First-principles data

the C₆Ti₂VZr₃ (010) surface (space group C2/m) (t_film = 9.6 Å) was studied in PBE, where its WF equals 3.17 eV.
Within PBE, a Ga dopant on a Li site in As₂CoLi₂Mn (space group P4̄m2) (sublattice concentration 1/8) (remark: doubtful) is found to have a density of electronic states g(E) within roughly 0.4 eV on either side of the Fermi level of 0.595 states/eV per atom, a DOS spin polarization near E_F of -4.87 %, a total spin magnetic moment of the cell of 6.275 Bohr magnetons and a largest single-site spin moment (m_max) of 2.345 Bohr magnetons.
HfN₅TiZr₃ (space group Imm2) was studied in PBEsol, where its mass per unit volume equals 8.405 g/cm³, its average nearest-neighbor distance equals 2.212 Å, its lattice parameter along the a axis equals 3.163 Å, its unit-cell parameter b equals 4.488 Å, its lattice parameter c equals 15.87 Å and its mean bond length at the Zr site for 6-fold coordination equals 2.262 Å.
Within rev-vdW-DF2, HfNbO₈VZr (space group I4̄) (remark: doubtful: it includes the strain energy of another functional's geometry) is found to have an E_f of -3.11 eV per atom.
Within PBE, an As dopant on a Te site (next to 3 Bi) in Bi₃SbSe₂Te₄ (space group Cm) (x_As = 12.5%) is found to have a computed largest gap near E_F of 0.412 eV and a computed E_LUMO − E_HOMO of 0.000 eV.
In the lab, bulk CuInSe2 (chalcopyrite, I-42d) shows a band gap of 1.02 eV (approximate). Within PBE, the CuInSe₂ (112̄0) surface (space group R3m) (t_film = 8.2 Å) is found to have a computed bandgap energy of 0.21 eV.
Within PBEsol, CaSr3 (space group Pm-3m) is found to have a computed bandgap energy of 0.00 eV.
Within r2SCAN, a neutral Zr-on-Hf antisite (site 2 of 2) in Hf3ZrO8 (space group P2/m) (24-atom cell, from the pure elements) (remark: doubtful: it includes the strain energy of another functional's geometry) is found to have an energy of formation of 0.41 eV.
NZr (space group P6₃/mmc) was studied in PBE (remark: doubtful), where its average band velocity magnitude at E_F equals 4.874 10⁵ m/s.
In experiments on NiSi (Pnma), the work function is 4.84 eV (approximate value). Within PBEsol, the orthorhombic NiSi (001) surface (space group Pnma) (t_film = 8.3 Å) is found to have a WF of 4.47 eV.
Within LDA, a sheet of CaH2O2 (space group P-3m1) (2 layers) is found to have a computed bandgap energy of 4.25 eV.
The (100) surface of ZrTiO4 (space group P21) (9.9 Å film) was studied in PBE, where its conduction band minimum below the vacuum level equals 4.66 eV.
Within MACE-MPA-0 (machine-learned potential), C₃GeSi₃Sn (space group R3m) is found to have an average volume per atom of 14.2 Å^3/atom.
Experimentally, N2OSi2 (Cmc21) has a volume of 11.82 Å³/atom (diffraction). Within PBE+D3(BJ), N₂OSi₂ (space group Imm2) is found to have an average volume per atom of 12.0 Å^3/atom.
the PdSi₂Ti (010) surface (space group P2₁/m) (t_film = 5.3 Å) was studied in LDA (remark: doubtful: it includes the strain energy of another functional's geometry), where its surface energy per unit area equals 1.78 J/m^2.
A sheet of Bi₂Se₂Te (space group C2/m) (1 monolayer) was studied in PBE+D3(BJ), where its conduction band minimum below the vacuum level equals 4.67 eV.
Al₂N₄ScY (space group Cmmm) was studied in PET-OMat-S (machine-learned potential), where its average volume per atom equals 11.2 Å^3/atom.
Ba₄S₃Se (space group Pm3̄m) was studied in PBE, where its average electron effective mass equals 0.44 mₑ.
Within MACE-MPA-0 (machine-learned potential), AlCo₂Fe₃ (space group P4/mmm) is found to have an E_f of -0.10 eV per atom.
Within r2SCAN, W2MoGeSi5 (space group Cm) is found to have a density of electronic states g(E) within roughly 0.4 eV on either side of the Fermi level of 0.111 states/eV per atom.
Within PBE, a Sb dopant on a Si site (site 2 of 4) in C₅Si₄Sn (space group R3m) (sublattice concentration 1/12) (remark: doubtful) is found to have a total spin magnetic moment of the cell of 0.312 Bohr magnetons and a largest single-site spin moment (m_max) of 0.030 Bohr magnetons.
the CoNiPt₂ (110) surface (space group Pmmm) (t_film = 8.6 Å) was studied in PBEsol, where its density of electronic states g(E) within roughly 0.2 eV on either side of the Fermi level equals 1.214 states/eV per atom, its DOS spin polarization near E_F equals -55.24 % and its largest single-site spin moment (m_max) equals 1.954 Bohr magnetons.
the Ni₂RuSi₆ (101̄0) surface (space group P3̄m1) (t_film = 13.3 Å) was studied in PET-OMat-S (machine-learned potential), where its surface energy per unit area equals 1.29 J/m^2.
A sheet of BiSb3Se3Te3 (space group Cm) (1 layer) was studied in LAK (remark: doubtful), where its valence band maximum below the vacuum level equals 4.91 eV.
the As₂Zr (010) surface (space group Pnma) (t_film = 7.3 Å) was studied in PBEsol (remark: doubtful), where its density of electronic states g(E) within roughly 0.2 eV on either side of the Fermi level equals 0.288 states/eV per atom.
Within PBEsol, Se substituting for I in Th2SbO2I (space group P4mm) (1 in 4) (remark: doubtful) is found to have an energy of substitution of -0.37 eV.
Within PBE, the NaCl-type InTe (001) surface (t_film = 9.2 Å) is found to have a WF of 4.30 eV.
Within r2SCAN, C substituting for P (site 3 of 3) in Al2PAs (space group P3m1) (1 in 12) is found to have a lattice parameter along the a axis of 3.910 Å, a lattice parameter c of 19.24 Å, a ⟨d⟩ from the doped site to its 4 NNs of 2.034 Å and a ΔV_atom/V_atom of -2.112 %.
A neutral Sn vacancy (next to 3 S and 3 Se) in Sn3SSeTe (space group P3m1) (24-atom cell) was studied in r2SCAN, where its mean radial displacement of the defect's first coordination shell (positive outward) equals 0.201 Å and its largest displacement magnitude among host-lattice atoms equals 0.390 Å.
Within PBE, a neutral Ag vacancy defect (site 1 of 3) in Ag₅Au₃ (space group P6̄m2) (24-atom simulation cell, Ag-rich chemical potentials) (remark: doubtful) is found to have an energy of formation of 0.69 eV.
Measurements on Sn (I41/amd) find a volume of 27.05 Å³/atom (diffraction). Within PET-OMat-S (machine-learned potential), hexagonal diamond Sn is found to have an average volume per atom of 36.8 Å^3/atom.
Within rev-vdW-DF2, a sheet of HfPtSe₂Te₂ (remark: doubtful: the gap is so narrow that the bands may be crossed or inverted) is found to have a computed bandgap energy of 0.07 eV.